DFT results

r2SCAN+U gives nickel manganese oxide (Ni₁₁Mn₂O₁₃) [P1̄] a G-modulus of 100 GPa and a Young's modulus (Y) of 258 GPa.
r2SCAN+U gives mercury vanadium oxide (HgVO₃) [Pnma] an E_f of -1.57 eV/atom.
r2SCAN+rVV10 predicts that potassium sodium tin oxide (KNaSn₂O₃) [P2₁3] has an atomic volume of 18.3 Å³ per atom.
r2SCAN+rVV10 predicts that the (111) face of lanthanum gallium nitride (LaGaN) [Cmcm] has a surface formation energy of 0.90 J/m^2.
In the lab, AlAsO4 (P3121) shows a density of 3.32 g/cm³ (alarsite). r2SCAN+rVV10 gives alarsite (AlAsO₄) a mass density of 3.45 g/cm³, an energy relative to competing phases of 35 meV atom⁻¹ and a cohesive energy per atom of 5.24 eV/atom.
r2SCAN gives the (011) face of lithium yttrium copper selenide (LiY₂CuSe₄) [P2₁/c] a valence band maximum below the vacuum level of 4.77 eV.
r2SCAN predicts that the (010) surface of Y2Co3Al9 [Cmcm] (no spin) has a surface formation energy of 1.73 J/m^2.
As measured, V2O5 (orthorhombic Pmmn) has an optical gap of 2.11 eV (powder, 300 K, UV-vis diffuse reflectance). GW (G0W0@r2SCAN) predicts that V2O5 [P-3m1] has a theoretical band gap of 3.98 eV.
r2SCAN+rVV10 predicts that KV₂Mo₂O₈(AsO₄) [P1] has a theoretical band gap of 0.75 eV.
r2SCAN gives the CsNaGeSi₅As₆(001) surface [P2₁/m] a valence band maximum below the vacuum level of 3.06 eV.
OFR2 gives VNi intermetallic [P4/mmm] an E_f of -0.21 eV/atom.
HSE06 gives cesium hafnium vanadium oxide (CsHfVO₅) [Pna2₁] a theoretical band gap of 4.40 eV.